Benchmark for Ag2(NO3)I (P212121)

Volume: calculated: r²SCAN 17.4 Å³/atom | expt.: 17.69 Å³/atom (diffraction)